Computed values

Compound & Space group & Case & Functional & Result & measured \\
\hline
Al2CuPtNi2 & P-4m2, #115 & - & MACE-MPA-0 (machine-learned potential) & lowest optical phonon frequency at Γ (imaginary shown as negative) -67.67 cm^-1 & - \\
In2S3 & R-3m, #166 & in the Sb2S3 lattice & PBE+D3(BJ) & lowest optical phonon frequency at Γ (imaginary shown as negative) -101.7 cm^-1 & - \\
GeSiS4 & I-4 & - & MACE-MPA-0+D3(BJ) (machine-learned potential) & lowest optical phonon frequency at Γ (imaginary shown as negative) 100.8 cm^-1 & - \\
SnGa2BaO6 & R32, #155 & - & PET-OMat-S (machine-learned potential) & lowest optical phonon frequency at Γ (imaginary shown as negative) -231.6 cm^-1 & - \\
2H delafossite AlCuO2 & - & - & PBEsol & lowest optical phonon frequency at Γ (imaginary shown as negative) 72.55 cm^-1; mean electronic dielectric constant ε∞ 5.652; static refractive index n(0) averaged over directions 2.377; ne − no -0.348 & AlCuO2 (R-3m): electronic permittivity 5.1 (single crystal, in the basal plane, fit to refractive-index dispersion from interference fringes) \\
ordered Hf0.5Zr0.5S2 & P-3m1, #164 & under 2 GPa pressure & PBE+D3(BJ) & lowest optical phonon frequency at Γ (imaginary shown as negative) 37.38 cm^-1 & - \\
ordered MgS0.5Se0.5 & R3m, #160 & - & r²SCAN & lowest optical phonon frequency at Γ (imaginary shown as negative) 45.94 cm^-1; mean electronic dielectric constant ε∞ 4.010; static refractive index n(0) averaged over directions 2.002; ne − no 0.009 & - \\
MgZnSe2 & P-4m2 & +0.5% biaxial strain in the (100) plane & PBE & lowest optical phonon frequency at Γ (imaginary shown as negative) 71.95 cm^-1 & - \\
Ge3Se2Te & Immm, #71 & - & PET-OMAD-S (machine-learned potential) & lowest optical phonon frequency at Γ (imaginary shown as negative) -90.49 cm^-1 & - \\
gamma-P3N5 & Imm2, #44 & uniaxial [001] strain of -3.6% & PBEsol & lowest optical phonon frequency at Γ (imaginary shown as negative) 257.8 cm^-1; mean electronic dielectric constant ε∞ 5.484; static refractive index n(0) averaged over directions 2.342 & - \\
Sn2HfSiO8 & P3m1, #156 & - & SevenNet-0 (machine-learned potential) & lowest optical phonon frequency at Γ (imaginary shown as negative) -130.4 cm^-1 & - \\
ordered Cd0.5Zn0.5WO4 & P2, #3 & - & PET-MAD-S 1.6 (machine-learned potential) & lowest optical phonon frequency at Γ (imaginary shown as negative) 64.00 cm^-1 & - \\
ordered PtGe0.5Si0.5 & Pmm2, #25 & - & PET-OMat-S (machine-learned potential) & lowest optical phonon frequency at Γ (imaginary shown as negative) 40.00 cm^-1 & - \\
CrAgTe2 & R3m, #160 & +2% (0001) biaxial strain & SevenNet-l3i5 (machine-learned potential) & lowest optical phonon frequency at Γ (imaginary shown as negative) 54.78 cm^-1 & - \\
AgW3 & P2/m, #10 & - & EAM (force field) & lowest optical phonon frequency at Γ (imaginary shown as negative) 103.6 cm^-1 & - \\
trigonal Se & P3_121, #152 & - & r2SCAN+rVV10 & lowest optical phonon frequency at Γ (imaginary shown as negative) 109.7 cm^-1 & - \\